With r2SCAN, we obtain for TaRuGe (P4/nmm) a density of states within about 0.2 eV of the Fermi level of 0.582 states/eV per atom, a shear modulus (Hill average) of 70.79 GPa, a Young's modulus (Hill average) of 189.0 GPa, an elastic constant C11 of 237.9 GPa, an elastic constant C12 of 124.0 GPa and an elastic constant C13 of 170.8 GPa.
With PBEsol, we obtain for D022 VAl3 (I4/mmm) (+3% biaxial strain in the (001) plane) (remark: doubtful) a density of states within about 0.2 eV of the Fermi level of 0.232 states/eV per atom.
Calculations on vacancy-ordered double perovskite Rb2SnCl6 (Fm-3m, No. 225) with PET-OMAD-S (machine-learned potential) yield a volume of 28.6 Å³ per atom. Experimentally, it has a volume of 28.94 Å³/atom (diffraction).
Calculations on O3-LiCoO2 (-0.75% (0001) biaxial strain) with PBEsol yield an energy relative to the unstrained cell of 1.367 meV/atom and a mean in-plane stress, positive in tension of -3.296 GPa.